Calculated properties

Within PBE+U, trigonal V2Tl3ScO8 (space group P-3m1, No. 164) is found to have a lattice constant a of 5.811 Å and a lattice constant c of 7.787 Å. tetragonal TaInSr2O6 (space group P4/mmm, No. 123) was studied in hybrid DFT (HSE06), where its calculated smallest direct gap equals 3.747 eV. When TaInSr2O6 (P21/c) is measured, the band gap is 3.84 eV (powder, diffuse reflectance).